Formula	Space group	Case	Method	Remark	Result	lab value
skutterudite IrSb3	-	-2.4% uniaxial strain along [111]	PBEsol	-	energy relative to the unstrained cell 6.437 meV/atom; uniaxial stress, positive in tension -3.392 GPa	-
WTaSiN	Pmm2	-	r2SCAN+rVV10	-	calculated band gap 0.00 eV	-
ordered Ti0.5Zr0.5	No. 59	-	PBEsol	-	formation energy 0.08 eV per atom	-
Zn3Bi2	No. 224	-	PBE	-	density 7.145 g/cm³; mean distance to the nearest neighbour 2.851 Å; lattice constant a 6.584 Å; mean distance from the Zn site to its 4 nearest neighbours 2.851 Å	-
ordered Ge0.75Si0.25O2	No. 65	+1.5% biaxial strain in the (100) plane	PBE0@PBE	-	calculated band gap 4.06 eV	-
RbBr2F	No. 123	-	PBE	-	calculated smallest direct gap 1.586 eV	-
LiGaAsCl	I212121	+2% biaxial strain in the (010) plane, other dimensions held	PBE	without LO-TO splitting	highest zone-center phonon frequency 310 cm⁻¹	-
CaZn2	P6/mmm	-	PBE	-	density of states within about 0.4 eV of the Fermi level 0.619 states/eV per atom	-
rock-salt ZrN	Fm-3m	-	optB88-vdW	-	formation energy -2.19 eV per atom	formation enthalpy = -365.5 kJ/mol (B1)
rock-salt MgO	-	-	PBE+D3(BJ)	-	density 3.593 g/cm³; lattice constant a 4.208 Å	density = 3.6 g/cm³ (periclase, specific gravity), a = 4.212 Å (fcc, 298 K)
FePt2Co	No. 123	-	revTPSS	-	calculated band gap 0.00 eV	-
hexagonal MoP	-	-	SevenNet-0 (machine-learned potential)	-	volume 14.6 Å³ per atom	volume = 14.35 Å³/atom (diffraction)
ScRh5	No. 191	-	MACE-MPA-0 (machine-learned potential)	-	bulk modulus 170 GPa	-
beta-FeB	-	-1.2% biaxial strain in the (100) plane	MACE-MPA-0 (machine-learned potential)	-	volume 7.7 Å³ per atom	unstrained FeB (Pnma): volume = 8.23 Å³/atom (300 K, diffraction)
HfSi2	No. 71	-	MACE-MPA-0 (machine-learned potential)	doubtful: it relaxed to a cell whose proportions differ from the given one's by over 8%	shear modulus (Hill average) 47.50 GPa; Young's modulus (Hill average) 127.1 GPa; energy relative to the Fddd structure 148.4 meV/atom; Poisson's ratio (Hill average) 0.338; longitudinal speed of sound in a polycrystal 4.900 km/s; transverse speed of sound in a polycrystal 2.425 km/s	-
SrCoGe	P212121	-	PBE	-	formation energy -0.28 eV per atom	-
hexagonal Li3P	-	+3% biaxial strain in the (0001) plane, other dimensions held	PBEsol	without LO-TO splitting	highest zone-center phonon frequency 484 cm⁻¹	-
W2S3Se	-	sheet	PBE	doubtful	electron affinity 3.57 eV	-
rock-salt NbC	Fm-3m	-	revPBE	-	density of states within about 0.2 eV of the Fermi level 0.378 states/eV per atom; mean Fermi velocity 7.936 10⁵ m/s; shear modulus (Hill average) 199.2 GPa; Young's modulus (Hill average) 488.8 GPa; elastic constant C11 652.5 GPa; elastic constant C12 121.3 GPa	shear modulus = 182 GPa, Young's modulus = 580 GPa, C11 = 620 GPa (rock salt, single crystal), C12 = 200 GPa (rock salt, single crystal)
rutile FeF2	P42/mnm	on the lattice of CoF2	PBE	-	mean distance to the nearest neighbour 1.982 Å; mean distance from the Fe site to its 6 nearest neighbours 2.064 Å	-
HAlO2	No. 36	+0.8% biaxial strain in the (010) plane	LDA	-	energy relative to the unstrained cell 1.272 meV/atom; mean in-plane stress, positive in tension 3.284 GPa	-
HfZr5C3N3	Cm	-	PET-OMAD-S (machine-learned potential)	-	volume 12.2 Å³ per atom	-
TaWSe2Te2	P-6m2	at 4 GPa	rev-vdW-DF2	-	density of states within about 0.2 eV of the Fermi level 0.520 states/eV per atom	-
Sc2Cl3Br3	Pm	-	PBE	doubtful: it includes the strain energy of another functional's geometry	formation energy -1.92 eV per atom	-